Calculated properties

[r²SCAN+U+rVV10] Ba3Fe2O5Br2 (#199): theoretical bandgap energy = 3.38 eV
[DFT-r2SCAN] NbMnCo2 (P4/mmm): ρ_calc = 8.28 g/cc, energy relative to competing phases = 54 meV atom⁻¹, cohesive energy per atom = 4.93 eV per atom, N(E_F) = 0.53 per eV per atom
[DFT-PBEsol] Rh3Sn2B (#191): elastic shear modulus = 85 GPa, tensile modulus = 218 GPa
[DFT-r2SCAN] Gd6O(CO3)6(OH)4 (#143): elastic shear modulus = 48 GPa, tensile modulus = 125 GPa
[r²SCANh] Ba22PbHgW8O48 (P-1): theoretical direct band gap = 3.57 eV, theoretical E_g (with SOC) = 3.49 eV, ρ_calc = 7.26 g/cc, energy relative to competing phases = 41 meV atom⁻¹
[DFT-r2SCAN] GdYGaHf3N3 (10-1) surface (#12): work function = 3.84 eV
[DFT-r2SCAN] Sr4SnSe2S3 (0001) surface (#166): valence band maximum below the vacuum level = 5.54 eV
[r²SCAN+rVV10] Ca3Sc8In3Se8S8 (#166): elastic shear modulus = 34 GPa, tensile modulus = 84 GPa
[DFT-HSE06] CsAgGeF6 (#216): theoretical direct band gap = 5.01 eV, theoretical E_g (with SOC) = 4.92 eV, ρ_calc = 4.25 g/cc, energy relative to competing phases = 34 meV atom⁻¹
[r²SCAN+rVV10] Na6HgTe3 (I4/mmm): ρ_calc = 4.01 g/cc, energy relative to competing phases = 36 meV atom⁻¹, cohesive energy per atom = 2.46 eV per atom
[r²SCAN+U+rVV10] Cu9O8(O2) (#2): average volume per atom = 10.4 Å^3/atom
[r²SCAN+rVV10] N2S3O2 (#15): average volume per atom = 16.6 Å^3/atom
[DFT-HSE06] NbPtAl (Cmcm): theoretical bandgap energy = 0.00 eV
[r²SCAN+U] Mg4CdV3F16 (#44): formation energy from the elements = -3.34 eV per atom
[DFT-r2SCAN] Fe5Ga3C (#193): ρ_calc = 7.77 g/cc, energy relative to competing phases = 175 meV atom⁻¹, cohesive energy per atom = 4.32 eV per atom, N(E_F) = 0.44 per eV per atom
[DFT-r2SCAN] ordered CuIn0.5Ga0.5Se2 (#31): theoretical bandgap energy = 0.16 eV
[DFT-PBEsol] LaRu2Ge2 (#139): formation energy from the elements = -0.68 eV per atom
[DFT-r2SCAN] LiNb2O3(OH) (P21/m): average volume per atom = 9.5 Å^3/atom
[DFT-PBEsol] MnNb2O3 (#123): ρ_calc = 6.92 g/cc, energy relative to competing phases = 141 meV atom⁻¹, N(E_F) = 0.30 per eV per atom
[DFT-r2SCAN] C40 VSi2 (P6222): elastic shear modulus = 163 GPa, tensile modulus = 379 GPa [experimental value: shear modulus 147.9 GPa (single crystal, Hill average of measured single-crystal elastic constants), Young's modulus 331 GPa]
[DFT-HSE06] Ge3F8 (P21/c): theoretical bandgap energy = 5.87 eV
[DFT-r2SCAN] AlNbO3 (P-6m2): formation energy from the elements = -2.93 eV per atom
[r²SCANh] W8Sb16O47S (#1): formation energy from the elements = -1.76 eV per atom
[DFT-r2SCAN] BaMgC (P4/nmm): average volume per atom = 25.5 Å^3/atom
[DFT-r2SCAN] tungsten hemicarbide (#60): average volume per atom = 12.4 Å^3/atom
[DFT-r2SCAN] Ba24Zr3TcO31Cl (#99): formation energy from the elements = -2.87 eV per atom
[DFT-r2SCAN] CsRh8Al6Te2 (#123): net magnetization = 0.00 μ_B/atom
[DFT-r2SCAN] ordered Cd0.75Zn0.25Te (331) surface (#215): E_surf = 0.36 J/m^2
[DFT-r2SCAN] YIr (Cmcm), (010) surface: work function = 3.25 eV
[DFT-r2SCAN] BaSr2Sc6Zr6Sb6S3 (Pmmn): surface energy γ of the lowest-energy face in its most stable termination = 0.41 J/m^2, work function of the most stable termination of the lowest-energy surface = 1.19 eV
[DFT-r2SCAN] OsSiAsP (011) surface (#62): E_surf = 1.46 J/m^2
[DFT-r2SCAN] ThFeSn (#216): ρ_calc = 9.25 g/cc, energy relative to competing phases = 242 meV atom⁻¹, cohesive energy per atom = 4.79 eV per atom